O$_4$SiZn$_2$-III (Pnma)
functional: HSE
volume: 12.6 Å³ per atom
measured: O4SiZn2 (R-3): volume 12.46 Å³/atom (diffraction)

orthorhombic Al$_4$CO$_4$ (Cmc2$_1$)
functional: r²SCAN+rVV10
volume: 12.3 Å³ per atom
measured: volume 12.46 Å³/atom (diffraction)

orthorhombic BiNb$_5$ (Cmmm)
functional: r²SCAN
volume: 19.0 Å³ per atom

orthorhombic O$_3$SZn (Pnma)
functional: r²SCAN
volume: 10.9 Å³ per atom